Calculated properties

compound  space group  case  method  V/N [Å3/atom]  experimental value
B2Be3O6  #136  -  PBEsol  6.9  -
neodymium iron silicide NdFe9Si4  #140  -  PBE  12.6  -
cubic BiK3  -  -  PBE  41.5  BiK3 (P63/mmc): volume 45.17 Å³/atom (diffraction)
strontium calcium hafnium oxide SrCaHf2O6  #123  at 8 GPa  LDA  12.8  -